First-principles data

HSE06 gives Ca substituting for Ba in BaCN2 (R-3c) (1 in 12) a calculated max. energy gap near E_F of 3.330 eV and a calculated energy gap between occupied and unoccupied states of 3.330 eV.
PBEsol predicts that tantalum on the niobium site (4-fold site) in NaNb3O8 (Pmmn) (substitution level 1/12) has a calculated max. energy gap near E_F of 2.611 eV and a calculated energy gap between occupied and unoccupied states of 2.611 eV.
r2SCAN gives the neutral fluorine vacancy in AlSeO4F (P-1) (supercell of 28 atoms) (remark: doubtful: the cell, or its vacuum, may be too small for this result) a calculated max. energy gap near E_F of 1.332 eV and a calculated energy gap between occupied and unoccupied states of 1.049 eV.
HSE06 gives stannite-type Cu2ZnSnSe4 a calculated max. energy gap near E_F of 0.612 eV and a calculated energy gap between occupied and unoccupied states of 0.612 eV. In experiments on Cu2ZnSnSe4 (kesterite, I-4), the band gap is 1.0 eV (approximate value).
ωB97X predicts that the neutral yttrium vacancy in Y2LuAlO6 (R-3) (supercell of 30 atoms) (remark: doubtful: the moment doesn't fit the electron count, so bands are partly filled on this k-mesh) has a calculated max. energy gap near E_F of 3.973 eV, a calculated energy gap between occupied and unoccupied states of 0.000 eV, a total magnetic moment per cell of 2.5 Bohr magnetons and a maximum atom-resolved spin moment of 0.645 Bohr magnetons.
HSE06+D3(BJ) predicts that zinc on the gold site (next to 2 Br) in Au4FBr3 (Cmm2) (substitution level 1/16) has a calculated max. energy gap near E_F of 1.467 eV and a calculated energy gap between occupied and unoccupied states of 0.000 eV.
LAK gives FrRb3Se2 (P-4m2) a calculated max. energy gap near E_F of 1.717 eV and a calculated energy gap between occupied and unoccupied states of 1.717 eV.
r²SCAN+rVV10 gives lead on the indium site in AgInTe2 (Pna21) (substitution level 1/8) a calculated max. energy gap near E_F of 0.384 eV and a calculated energy gap between occupied and unoccupied states of 0.000 eV. Measurements on undoped AgInTe2 (I-42d) find a band gap of 1.04 eV.
HSE06+D3(BJ) predicts that bismuth on the selenium site (site 3 of 4) in delta-GaSe (P63mc) (substitution level 1/24) (remark: doubtful) has a calculated max. energy gap near E_F of 1.108 eV. When GaSe (P63mc) is measured, the band gap is 2.3 eV (film, 3 layers, 77 K, scanning tunnelling spectroscopy).
AM05 predicts that Cd11CuZn2S2Te12 (P1) has a calculated max. energy gap near E_F of 0.507 eV and a calculated energy gap between occupied and unoccupied states of 0.000 eV.
DD-RSH-CAM predicts that a neutral tin-on-bromine antisite defect (2-fold site) in SnBr2 (P63/m) (supercell of 36 atoms) (remark: doubtful) has a calculated max. energy gap near E_F of 1.428 eV. Experiment gives undoped SnBr2 (Pnma) a band gap of 3.4 eV (powder, 300 K, diffuse reflectance).
r2SCAN gives ScCuSe2 (P2/m) a calculated max. energy gap near E_F of 0.467 eV and a calculated energy gap between occupied and unoccupied states of 0.467 eV.
HSE06 gives carbon on the nitrogen site (next to 3 In, 1 Sc and 2 Y) in YScInN3 (P2/m) (substitution level 1/12) a calculated max. energy gap near E_F of 1.654 eV and a calculated energy gap between occupied and unoccupied states of 0.000 eV.
HISS gives the neutral selenium vacancy (site 2 of 3) in a sheet of WMoSSe3 (supercell of 36 atoms) a calculated max. energy gap near E_F of 1.756 eV and a calculated energy gap between occupied and unoccupied states of 1.756 eV.
HISS predicts that the neutral aluminum vacancy (site 2 of 2) in Ga4Al2PAs5 (R3) (supercell of 48 atoms) has a calculated max. energy gap near E_F of 1.086 eV and a maximum atom-resolved spin moment of 0.324 Bohr magnetons.
RS-DDH predicts that ZnInGaSe3Te (P1) has a calculated max. energy gap near E_F of 1.969 eV and a calculated energy gap between occupied and unoccupied states of 1.969 eV.
optB88-vdW gives platinum on the nickel site in 2H-BaNiO3 (substitution level 1/6) a calculated max. energy gap near E_F of 0.968 eV and a calculated energy gap between occupied and unoccupied states of 0.968 eV.
r²SCAN0 gives scandium on the gallium site in wurtzite GaN (P63mc) (substitution level 1/18) a calculated max. energy gap near E_F of 4.297 eV and a calculated energy gap between occupied and unoccupied states of 4.297 eV. Experiment gives undoped GaN (2H, P63mc) a band gap of 3.39 eV (300 K).
r2SCAN predicts that mercury on the silver site in AgNO3 (R-3c) (substitution level 1/6) has a calculated max. energy gap near E_F of 0.933 eV and a calculated energy gap between occupied and unoccupied states of 0.291 eV.
HSE06+D3(BJ) gives sulfur on the selenium site (site 1 of 5) in Mo4Se5Te3 (Cm) (x_S = 10%) a calculated max. energy gap near E_F of 1.164 eV and a calculated energy gap between occupied and unoccupied states of 1.164 eV.
r²SCAN+rVV10 gives a neutral Sr vacancy in Sr2CaMoN4 (Pmn21) (32-atom cell) a calculated max. energy gap near E_F of 2.152 eV and a calculated energy gap between occupied and unoccupied states of 0.026 eV.
HSE12s gives Ni substituting for Ir in a sheet of IrSF (1 in 12) a calculated max. energy gap near E_F of 2.080 eV, a total magnetic moment per cell of 1 Bohr magnetons and a maximum atom-resolved spin moment of 1.616 Bohr magnetons.
B3LYP gives orthorhombic AgCNS (Pnnm) a calculated max. energy gap near E_F of 3.655 eV and a calculated energy gap between occupied and unoccupied states of 3.655 eV. Measurements on AgCNS (C2/c) find a band gap of 3.4 eV (powder, nanostructure, diffuse reflectance).
LDA gives a neutral magnesium-on-gallium antisite defect (site 2 of 2) in Mg3Ga2GeO8 (Cm) (supercell of 28 atoms) (remark: doubtful) a calculated max. energy gap near E_F of 2.162 eV.
HISS predicts that a freestanding sheet of Al2S3 has a calculated max. energy gap near E_F of 4.680 eV and a calculated energy gap between occupied and unoccupied states of 4.680 eV.
DSH gives silicon on the gallium site (site 1 of 3) in In3Ga3Al2P8 (Pm) (substitution level 1/6) a calculated max. energy gap near E_F of 1.204 eV and a calculated energy gap between occupied and unoccupied states of 0.000 eV.
PBEsol gives barium on the rubidium site (next to 8 Rb and 6 Sb) in Rb5CuSb2 (R-3m) (substitution level 1/20) a calculated max. energy gap near E_F of 0.605 eV and a calculated energy gap between occupied and unoccupied states of 0.000 eV.
HSE06 gives CdHgSTe (I212121) a calculated max. energy gap near E_F of 0.667 eV and a calculated energy gap between occupied and unoccupied states of 0.667 eV.
HSE06 gives Au substituting for Si in akimotoite (MgSiO3) (R-3) (25% Au) a calculated max. energy gap near E_F of 2.194 eV, a calculated energy gap between occupied and unoccupied states of 1.970 eV, a total magnetic moment per cell of 1 Bohr magnetons and a maximum atom-resolved spin moment of 0.394 Bohr magnetons. Experiment gives undoped MgSiO3 (enstatite, Pbca) a band gap of 8.8 eV (300 K, normal-incidence specular reflectance).
LDA gives W3MoSSe7 (Cm) a calculated max. energy gap near E_F of 0.890 eV and a calculated energy gap between occupied and unoccupied states of 0.890 eV.
r2SCAN gives Mg4Zn4S7Se (P3m1) a calculated max. energy gap near E_F of 2.621 eV and a calculated energy gap between occupied and unoccupied states of 2.621 eV.
HSE06 predicts that CaMg5Se6 (C2/m) has a calculated max. energy gap near E_F of 3.025 eV and a calculated energy gap between occupied and unoccupied states of 3.025 eV.